DFT results

Compound  Space group  System  Theory  Result  expt.
(110) Ba<sub>2</sub>CdAsBi surface  Cmc2<sub>1</sub>  t<sub>film</sub> = 13.7 Å  hybrid DFT (HSE06)  computed lowest direct band-gap energy E<sub>dir</sub> 0.850 eV  -
(010) NaGaO<sub>2</sub> surface  Pna2<sub>1</sub>  t<sub>film</sub> = 3.6 Å  HSE03  computed lowest direct band-gap energy E<sub>dir</sub> 3.509 eV  -
GeSe  R-3m  two-dimensional (2D) nanosheet, layer count 4  r2SCAN+rVV10  computed lowest direct band-gap energy E<sub>dir</sub> 0.629 eV  GeSe (Pnma): smallest direct gap 1.52 eV (nanostructure, 4 layers, diffuse reflectance)
(010) RbAg<sub>2</sub>Cl<sub>3</sub> surface  Immm  t<sub>film</sub> = 8.2 Å  HSEsol  computed lowest direct band-gap energy E<sub>dir</sub> 3.598 eV  -
(100) K<sub>2</sub>LiScCl<sub>6</sub> surface  I4/m  t<sub>film</sub> = 10.3 Å  hybrid DFT (HSE06)  computed lowest direct band-gap energy E<sub>dir</sub> 4.937 eV  -
(010) Pb<sub>3</sub>SeTe<sub>2</sub> surface  C2/c  t<sub>film</sub> = 6.7 Å  hybrid DFT (HSE06)  computed lowest direct band-gap energy E<sub>dir</sub> 0.525 eV  -
Rb2TiBr4I2  C2/m  -  N12-SX  computed lowest direct band-gap energy E<sub>dir</sub> 2.351 eV  -
(100) InGaTe<sub>3</sub> surface  C2  t<sub>film</sub> = 6.4 Å  MS1  computed lowest direct band-gap energy E<sub>dir</sub> 0.771 eV  -
Li2Ba2PSb  P-6m2  (11-20) surface, 7.0 Å film  hybrid DFT (HSE06)  computed lowest direct band-gap energy E<sub>dir</sub> 1.012 eV  -
(001) TiSnS<sub>4</sub> surface  P2<sub>1</sub>/c  t<sub>film</sub> = 9.1 Å  hybrid DFT (HSE06)  computed lowest direct band-gap energy E<sub>dir</sub> 1.052 eV  -
BaV2O6  P21/c  (010) surface, 10.6 Å film  HSEsol  computed lowest direct band-gap energy E<sub>dir</sub> 3.492 eV  -
(001) CdHfF<sub>6</sub> surface  Fm-3m  t<sub>film</sub> = 4.2 Å  DFT (PBEsol)  computed lowest direct band-gap energy E<sub>dir</sub> 4.208 eV  -
Cu<sub>2</sub>SiS<sub>3</sub>  -  (010) thin film, about 11 Å thick, orientation given in the ordered crystal's axes, with selenium in place of the outermost sulfur  hybrid DFT (HSE06)  computed lowest direct band-gap energy E<sub>dir</sub> 1.178 eV  -
MgSO4  I41/amd  (110) surface, 9.3 Å film  DFT (r2SCAN)  computed lowest direct band-gap energy E<sub>dir</sub> 6.023 eV  -
CoCl<sub>3</sub>  R-3  two-dimensional (2D) nanosheet, 1L nanosheet  r2SCAN+rVV10  computed lowest direct band-gap energy E<sub>dir</sub> 1.845 eV  -
(11-20) CdZn<sub>3</sub>S<sub>4</sub> surface  R3m  t<sub>film</sub> = 3.9 Å  DFT-LDA  computed lowest direct band-gap energy E<sub>dir</sub> 2.678 eV  Cd0.25Zn0.75S (alloy, P63mc): band gap 3.2 eV (film, optical absorption)
orthorhombic CaZrO3  Pnma  -  DFT (r2SCAN)  computed lowest direct band-gap energy E<sub>dir</sub> 4.581 eV  -
HgZnS<sub>2</sub>  -  (11-20) thin film, roughly 8 angstroms thick, using the ordered phase's crystallographic axes  HSEsol  computed lowest direct band-gap energy E<sub>dir</sub> 2.344 eV  -
InGaBP3  Cm  (010) surface, 5.5 Å film  DFT (PBEsol)  computed lowest direct band-gap energy E<sub>dir</sub> 0.635 eV  -
(001) cubic CaZrF<sub>6</sub> surface  -  t<sub>film</sub> = 12.8 Å  WC  computed lowest direct band-gap energy E<sub>dir</sub> 6.657 eV  -
(001) pyrite-type ZnO<sub>2</sub> surface  -  t<sub>film</sub> = 7.3 Å  DFT (r2SCAN)  computed lowest direct band-gap energy E<sub>dir</sub> 2.663 eV  -
MoSSe  Pmmn  -  rVV10  computed lowest direct band-gap energy E<sub>dir</sub> 1.182 eV  -
SnGeSTe  Pm  sheet, 2 layers  HISS  computed lowest direct band-gap energy E<sub>dir</sub> 1.136 eV; hole conductivity effective mass (directional harmonic mean) 0.192 mₑ  -
(100) K<sub>3</sub>InBr<sub>4</sub> surface  I4/mmm  t<sub>film</sub> = 16.3 Å  BEEF-vdW  computed lowest direct band-gap energy E<sub>dir</sub> 2.768 eV  -
(010) Cd<sub>3</sub>ZnS<sub>3</sub>Te surface  Cm  t<sub>film</sub> = 6.2 Å  HISS  computed lowest direct band-gap energy E<sub>dir</sub> 3.228 eV  -
(010) InNbO<sub>4</sub> surface  P2/c  t<sub>film</sub> = 5.8 Å  HSE03  computed lowest direct band-gap energy E<sub>dir</sub> 4.540 eV  -
Al<sub>2</sub>Si<sub>2</sub>P<sub>3</sub>Br<sub>3</sub>  P31m  two-dimensional (2D) nanosheet, 1L nanosheet  GW (G₀W₀@r2SCAN)  computed lowest direct band-gap energy E<sub>dir</sub> 4.247 eV  -
LaTlI  P-3m1  sheet, 1 layer  EV93  computed lowest direct band-gap energy E<sub>dir</sub> 0.943 eV  -
NaMg2AlS4  I-42m  (100) surface, 9.0 Å film  hybrid DFT (HSE06)  computed lowest direct band-gap energy E<sub>dir</sub> 3.063 eV  -
(110) Ga<sub>3</sub>N<sub>2</sub>P surface  Cmc2<sub>1</sub>  t<sub>film</sub> = 10.2 Å  DFT-LDA  computed lowest direct band-gap energy E<sub>dir</sub> 1.668 eV  -
(010) Pb<sub>3</sub>Zn<sub>2</sub>S<sub>5</sub> surface  C2/m  t<sub>film</sub> = 4.1 Å  HSEsol+SOC  computed lowest direct band-gap energy E<sub>dir</sub> 2.318 eV  -
SrTcO<sub>3</sub>  C2/m  -  DFT-LDA  computed lowest direct band-gap energy E<sub>dir</sub> 0.345 eV  -